* WZ AlAs, [0001], [11-20] shear strain component = +4.5%: PBEsol (remark: without LO-TO splitting) highest optical phonon frequency at Γ 357 cm-1; vs measured: unstrained AlAs (zinc blende, F-43m): highest zone-centre phonon = 363 cm⁻¹ (Raman)
* HfTa4C5 (space group R-3m, #166), (0001) plane strained biaxially by +1%, remaining dimensions unchanged: r2SCAN average DOS within approximately ±0.2 eV of the Fermi level 0.259 states/eV per atom
* Si6CSn5 (space group Cm, #8): PET-OMat-S (machine-learned potential) ΔHf 0.27 eV/atom
* LiBiTe2 (space group R3m, #160): PBE electron band mass 0.45 m0
* Sr2ZrRuO6 (space group C2/m, #12), +1% strain applied along the [100] axis: PBE average DOS within approximately ±0.2 eV of the Fermi level 0.280 states/eV per atom, spin polarisation in the vicinity of the Fermi level -99.36 %, maximum spin magnetic moment on a single atom 1.095 Bohr magnetons, E(ε) − E(0) 0.725 meV per atom, tension-positive uniaxial stress 1.841 GPa
* Sr2ZrSi2O8 (space group P4bm, #100): SevenNet-l3i5 (machine-learned potential) mean atomic volume 14.9 Å3/atom
* tetragonal rutile VO2: LDA unit-cell parameter a 4.534 Å, c-axis length 2.723 Å, ρ 4.921 g/cm^3, mean NN distance 1.884 Å; vs measured: a = 4.54 Å (rutile, X-ray diffraction), density = 4.65 g/cm³ (C4 (rutile type))
* wurtzite BeSe: PBE+D2 second-order elastic constant C33 191.2 GPa, second-order elastic constant C44 47.41 GPa
* CuInCl4 (space group Cmmm), at 6 GPa: CHGNet 0.3.0 (machine-learned potential) mean atomic volume 20.9 Å3/atom
* Ca4PI5 (space group I4/mmm, #139): PET-OMAD-S+D3(BJ) (machine-learned potential) softest optical mode frequency at q = 0 (negative if unstable) 13.66 cm-1
* Hf3Sn3N8 (space group R-3m): PET-OMAD-S (machine-learned potential) polycrystalline shear modulus in the Voigt-Reuss-Hill approximation 85.10 GPa, isotropic Young's modulus in the Voigt–Reuss–Hill (VRH) scheme 222.4 GPa, second-order elastic constant C11 335.9 GPa, second-order elastic constant C12 134.4 GPa, second-order elastic constant C13 111.8 GPa, second-order elastic constant C33 339.5 GPa
* AgAl3 (space group C2/m, #12), +1.6% biaxial strain parallel to (001): SevenNet-l3i5 (machine-learned potential) mean atomic volume 17.0 Å3/atom